compound; system; functional; mean atomic volume [Å^3/atom]; observed
O4SiZn2-V; (100) in-plane biaxial strain of -2.4%; PET-MAD-S 1.6 (machine-learned potential); 9.6; unstrained O4SiZn2 (Imma): volume = 9.90 Å³/atom (diffraction)